TiSiS4 (space group P2, no. 3) / HSE06 hybrid DFT / calculated band gap E_g: 1.8 eV
MgAl3 (space group Cmmm, no. 65), (001) in-plane biaxial strain of +3%, no out-of-plane cell relaxation / PBE+D4 / calculated band gap E_g: 0.0 eV
Al3P3N8 (space group P-6, no. 174), constrained to the Al3V3N8 lattice / DFT-LDA / calculated band gap E_g: 0.0 eV
Ga2AlN3 (space group P3m1, no. 156), P3m1 ordering, 17% unlike pairs / GW (G0W0 from PBEsol) / calculated band gap E_g: 3.7 eV; vs experiment: Ga2AlN3 (alloy, P63mc): band gap = 4.09 eV (film, photoluminescence peak)